First-principles data

Formula	Symmetry	Method	Result	observed
Bi2 Mg2 Sr1	#164	AFQMC on cohesion (with the RPA's size correction)	atomisation energy per atom calculated with AFQMC 2.76 eV atom⁻¹; ratio of the correlation contribution to the total cohesive energy 47 %	-
FeRh6B3	Cm	DFT (r2SCAN)	largest local moment 3.08 μ_B; saturation magnetization 0.50 T; magnitude of the spin polarization at the Fermi level 28 %; energy of the lowest non-ferromagnetic order relative to the ferromagnetic state 36.7 meV per magnetic atom	FeRh6B3 (alloy, P63mc): saturation moment per atom = 0.36 μB (magnetisation measurement)
SiS	Pnma	r²SCAN+rVV10	incompressibility 30 GPa	-
Ca1 F4 Zn1	#36	AFQMC on cohesion (with the RPA's size correction)	atomisation energy per atom calculated with AFQMC 4.437 eV atom⁻¹; ratio of the correlation contribution to the total cohesive energy 24 %	-
Ir3 Tc1	#194	the RPA on formation and cohesion (on r²SCAN's orbitals)	RPA cohesive energy 7.35 eV atom⁻¹; energy of formation from the elements within the RPA -0.187 eV atom⁻¹	-
C1 Co1 Gd1	#131	DFT (r2SCAN)	altermagnetic (AM) stabilisation energy ΔE = min(E_non-AM) − min(EAM) -62.6 meV per magnetic atom	-
CaV3O5	Cmcm	hybrid DFT (HSE06)	crystal density 4.85 g/cm³; energy relative to the most stable decomposition products 42 meV atom⁻¹	-
Ta2WOs	Fm-3m	the RPA on formation and cohesion (on r²SCAN's orbitals)	RPA cohesive energy 8.63 eV atom⁻¹; energy of formation from the elements within the RPA -0.313 eV atom⁻¹	-
Co8 Ge1 Si2	#71	PBEsol+DMFT at 600 K with a fixed double counting	magnetic-ion character at the poorer band edge in DMFT, set to 0 if gapless or if a wide band determines the gap 0.00 %	-
Cd5 Se4 Te1	#156	HSE06, with r²SCAN's spin-orbit correction	theoretical bandgap of the PV cell absorber 0.58 eV	CdSe0.8Te0.2 (alloy, P63mc): band gap = 1.56 eV (film, optical absorption)
MgB₂O₄ (magnesium metaborate)	#60	r²SCAN+rVV10	total magnetic moment per atom 0.00 μ_B/atom	-
InBi (indium monobismuthide)	#225	r²SCAN+rVV10	formation enthalpy 0.02 eV atom⁻¹	-